Calculated properties

formula	symmetry	system	functional	lattice constant a [Å]	lattice constant c [Å]	observed
SrAuSi3	I4mm, tetragonal	biaxially strained by +0.75% in the ordered crystal's own (001) plane	DFT-PBEsol	4.413	9.785	unstrained SrAuSi3 (I4mm): a = 4.409, c = 9.947 Å
Mg2PdAg	P4/mmm, tetragonal	-	DFT-PBE	3.242	6.624	-